{"compound": "MoTe2", "space_group": "P-6m2", "method": "DFT (r2SCAN)", "remark": "doubtful: it includes the strain energy of another functional's geometry", "ΔHf [eV per atom]": -0.3, "experiment": "MoTe2 (P21/m): formation enthalpy -84 kJ/mol (powder, 298.15 K, quoted from O'Hare and Hope)"}